Calculated properties

MACE-MPA-0 (machine-learned potential) gives ZrMoZn$_6$ (P4/mmm) an average volume per atom of 16 Å^3/atom.
DFT-HSE06 predicts that Cs$_3$RbAu$_2$P$_2$ (Pm) (remark: doubtful) has an effective mass of electrons of 0.43 m₀.
DFT-PBEsol gives CsKOsO$_4$ (I-4) a second-order elastic constant C$_{33}$ of 20.01 GPa, a second-order elastic constant C$_{44}$ of 2.54 GPa, a Hill-averaged Poisson ratio of 0.383, a longitudinal wave speed c$_L$ in a polycrystal of 2.294 km/s, an isotropic aggregate V$_S$ of 0.999 km/s and a Debye temperature from elastic constants of 114.6 K.
DFT-HSE06 predicts that TiRh2Zn (Fm-3m) has a density of states within about 0.2 eV of the Fermi energy of 0.098 states/eV per atom.
DFT-HSE06 predicts that Mg$_3$Hg$_3$Se$_5$Te (P3m1) has a calculated energy band gap of 0.3 eV.
DFT-HSE06 predicts that Al$_5$P$_4$As (Imm2) has a calculated energy band gap of 2.1 eV.
DFT-PBEsol predicts that Pb$_2$SnCdSe$_4$ (Pm) (remark: doubtful) has a relative permittivity ε$_r$ (electronic contribution, averaged over directions) of 11.17 and a direction-averaged n(0) of 3.342.
r²SCAN+SOC gives Nb$_3$MoAl$_2$C$_2$ (P3m1) an E$_f$ of -0.5 eV per atom.
DFT-PBEsol gives MoV$_2$B$_6$ (P6/mmm) a bulk modulus B of 309 GPa.
DFT-HSE06 predicts that BaCuGe3 (I4mm) has a bulk modulus B of 63 GPa.
DFT-r2SCAN predicts that wurtzite gallium monophosphide (+0.5% isotropic strain within the (11-20) plane) (remark: without LO-TO splitting) has a top zone-centre optical mode of 370 1/cm. As measured, unstrained GaP (zinc blende, F-43m) has a highest zone-centre phonon of 367 cm⁻¹ (Raman spectroscopy).
SG4 predicts that BaSrZn$_2$Sn$_2$ (P-3m1) has an average volume per atom of 29 Å^3/atom.
DFT-r2SCAN gives Zr2AgIn (Cmmm) an electron-phonon mass enhancement parameter λ of 0.568 and a 300 K electron mean free path of 4.176 nm.
DFT-HSE06 predicts that ScInN$_2$ (I4$_1$/amd) has a calculated energy band gap of 2.4 eV.
DFT-HSE06 predicts that Ba5In (P4/mmm) (+2.4% biaxial strain in the (100) plane, other dimensions held) has a calculated energy band gap of 0.0 eV.
DFT-HSE06 gives BeZnSe2 (Pmn21) (remark: doubtful: it includes the strain energy of another functional's geometry) an E$_f$ of -0.9 eV per atom.
DFT-r2SCAN gives Ti$_2$SnO$_6$ (Ima2) (remark: without LO-TO splitting) a top zone-centre optical mode of 973 1/cm.
DFT-r2SCAN gives CSi$_7$ (Amm2) an average volume per atom of 17 Å^3/atom.
GFN1-xTB (tight binding) gives GeSi5C5Sn (P3m1) (at 5 GPa) a calculated energy band gap of 0.0 eV.
r²SCAN+rVV10 predicts that MnIrBr6 (R-3, no. 148) has an E$_f$ of -0.8 eV per atom.
HISS gives A15 trivanadium silicide a density of states within about 0.2 eV of the Fermi energy of 0.857 states/eV per atom.
SCAN predicts that In2Ga2As3Sb (P3m1) (+1% biaxial strain in the (0001) plane, other dimensions held) has a calculated energy band gap of 0.0 eV.
HLE16 predicts that BaCa$_2$SeO$_6$ (R-3) (-1% isotropic strain within the (0001) plane) has a calculated lowest direct bandgap of 3.159 eV.
DFT-HSE06 predicts that CaMg$_2$Ga$_4$ (I4/mmm) (remark: without LO-TO splitting) has a top zone-centre optical mode of 351 1/cm.